Formula	Symmetry	Functional	Elastic constant C44 [GPa]	Poisson's ratio (Hill average)	Vickers hardness (empirical estimate) [GPa]	Longitudinal speed of sound in a polycrystal [km/s]	Transverse speed of sound in a polycrystal [km/s]	Elastic Debye temperature [K]	observed
wurtzite InN	P63mc	DFT (PBEsol)	48.16	0.324	8.178	5.477	2.792	374.4	Knoop hardness 1140 kgf/mm² (wurtzite), Debye temperature 660 K (298 K); InN (P63mc): C44 55 GPa (film, grazing-incidence inelastic x-ray scattering)